First-principles data

r2SCAN meta-GGA gives monoclinic ThRb4O4 (C2/m) a computed electronic band gap of 1.5 eV.
HSE06 hybrid DFT gives C32H30N6O6V2 (P-1) a computed electronic band gap of 2.9 eV.
HSE06 hybrid DFT predicts that trigonal ordered BiSeI0.5Cl0.5 (P3m1) has a computed electronic band gap of 1.6 eV.
r²SCAN+rVV10 gives Ba4In5Bi6 (Cmc21) a computed electronic band gap of 0.0 eV.
HSE06 hybrid DFT gives monoclinic CeRb3F7 (Cm) a computed electronic band gap of 5.2 eV.
r2SCAN meta-GGA gives Ag3In2Ga (Cmcm) a computed electronic band gap of 0.0 eV.
r2SCAN meta-GGA gives cubic Cu3Ni (Fm-3m) a computed electronic band gap of 0.0 eV. Experiment gives Cu0.75Ni0.25 (alloy, Fm-3m) a band gap of 0 eV (metallic, no gap).
r2SCAN meta-GGA gives orthorhombic ordered Sr0.5Ca1.5Ge (Pmc21) a computed electronic band gap of 0.7 eV.
HSE06 hybrid DFT predicts that tetragonal SnBeAg2Te4 (I-42m) has a computed electronic band gap of 0.3 eV.
r2SCAN meta-GGA gives Hf8C5 (R-3m) a computed electronic band gap of 0.0 eV.
HSE06 hybrid DFT predicts that tetragonal Bi3Pd4Sr2As (P-4m2) has a computed electronic band gap of 0.0 eV.
r²SCAN+U predicts that cubic perovskite NiAgF3 has a computed electronic band gap of 2.4 eV.
r²SCAN+U gives LiCa2PuO6 (P21/c) a computed electronic band gap of 2.1 eV.
HSE06 hybrid DFT predicts that SrSi6N8 (Imm2) has a computed electronic band gap of 4.5 eV. Experiment gives SrSi6N8 (Imm2) a band gap of 3.6 eV (powder, diffuse reflectance edge).
HSE06 hybrid DFT gives orthorhombic RuCuF5 (Imm2) a computed electronic band gap of 0.2 eV.
r2SCAN meta-GGA predicts that Ac2CuSbS5 (Cmc21) has a computed electronic band gap of 0.9 eV.
HSE06 hybrid DFT predicts that FeThBr (P-3m1) has a computed electronic band gap of 0.0 eV.
HSE06 hybrid DFT predicts that orthorhombic calcium orthostannate (Pbam) has a computed electronic band gap of 4.5 eV. Measurements on it find a band gap of 5.05 eV.
r2SCAN meta-GGA predicts that La2SiP4 (P21/m) has a computed electronic band gap of 0.0 eV.
HSE06 hybrid DFT predicts that monoclinic EuBaI2Br2 (P2/c) has a computed electronic band gap of 3.7 eV.
HSE06 hybrid DFT gives monoclinic IrFeLi4O6 (C2) a computed electronic band gap of 1.5 eV.
HSE06 hybrid DFT gives orthorhombic Fe2SrAsN (Cmcm) a computed electronic band gap of 0.0 eV.
HSE06 hybrid DFT gives tetragonal CuNa3O3 (P42/mnm) a computed electronic band gap of 2.8 eV.
r²SCAN+rVV10 predicts that monoclinic PuInTl2S4 (P2/m) has a computed electronic band gap of 0.0 eV.